Ca<sub>2</sub>GdIr (Cmcm) / r2SCAN+SOC / electronic DOS in a window of about ±0.2 eV centered on the Fermi energy: 0.600 states/eV per atom / maximum local spin moment: 6.884 μ_B / maximum magnitude of the site-projected orbital moment: 0.022 μ_B
Mg<sub>2</sub>Ir<sub>2</sub>Ga<sub>3</sub> (C2/m), +1.2% (001) biaxial strain / DFT (r2SCAN) / electronic DOS in a window of about ±0.2 eV centered on the Fermi energy: 0.370 states/eV per atom / mean biaxial stress (tension positive): 1.612 GPa
MoRuCo<sub>2</sub> (I4/mmm) / WC / electronic DOS in a window of about ±0.2 eV centered on the Fermi energy: 1.126 states/eV per atom / ⟨v<sub>F</sub>⟩: 2.648 10⁵ m/s
HfTi<sub>2</sub>SSe<sub>5</sub> (P3m1) / vdW-DF-cx / electronic DOS in a window of about ±0.2 eV centered on the Fermi energy: 0.225 states/eV per atom
GeSbTe<sub>3</sub> (R3m), +1.5% (0001) biaxial strain / DFT (LDA) / electronic DOS in a window of about ±0.2 eV centered on the Fermi energy: 0.583 states/eV per atom
β-MnO<sub>2</sub> / BEEF-vdW / electronic DOS in a window of about ±0.2 eV centered on the Fermi energy: 0.146 states/eV per atom / maximum local spin moment: 2.541 μ_B [measured: ordered moment = 2.34 μB (rutile, for Mn, neutron scattering)]
Sc4Ir3 (R-3m), -1% uniaxial strain along [11-20] / DFT-PBEsol / electronic DOS in a window of about ±0.2 eV centered on the Fermi energy: 0.568 states/eV per atom / ΔE vs. the undeformed cell: 0.757 meV/atom / σ<sub>uniaxial</sub> (tensile > 0): -1.359 GPa
Ru7Al (Fm-3m) / DFT (r2SCAN) / electronic DOS in a window of about ±0.2 eV centered on the Fermi energy: 1.122 states/eV per atom
LuYAsSb (R3m) / DFT-PBEsol / electronic DOS in a window of about ±0.2 eV centered on the Fermi energy: 0.156 states/eV per atom / ⟨v<sub>F</sub>⟩: 7.403 10⁵ m/s / Hill shear modulus: 46.02 GPa / Young's modulus E in the Hill approximation: 114.6 GPa / elastic tensor component C<sub>11</sub>: 129.7 GPa / elastic tensor component C<sub>12</sub>: 37.57 GPa
Mg4ScSe5 (I4/mmm) / DFT-PBEsol / electronic DOS in a window of about ±0.2 eV centered on the Fermi energy: 0.232 states/eV per atom
Sr<sub>2</sub>MgIn<sub>3</sub> (Cm) / GAM / electronic DOS in a window of about ±0.2 eV centered on the Fermi energy: 0.544 states/eV per atom
ordered CoGa<sub>0.2</sub>Al<sub>0.8</sub> (P4/mmm) / r2SCAN+SOC / electronic DOS in a window of about ±0.2 eV centered on the Fermi energy: 0.445 states/eV per atom
FeNiSb (P-62m) / MS-PBEl (remark: not the ground state) / electronic DOS in a window of about ±0.2 eV centered on the Fermi energy: 0.623 states/eV per atom / spin polarisation in the vicinity of the Fermi level: -34.77 % / maximum local spin moment: 2.392 μ_B
InTe-II / r2SCAN+rVV10 / electronic DOS in a window of about ±0.2 eV centered on the Fermi energy: 0.473 states/eV per atom / ⟨v<sub>F</sub>⟩: 9.613 10⁵ m/s
LuCr<sub>4</sub>C<sub>4</sub> (I4/m) / DFT (r2SCAN) / electronic DOS in a window of about ±0.2 eV centered on the Fermi energy: 0.773 states/eV per atom
Nb<sub>2</sub>Au<sub>4</sub>Cd<sub>3</sub> (P-3m1) / DFT (LDA) / electronic DOS in a window of about ±0.2 eV centered on the Fermi energy: 0.610 states/eV per atom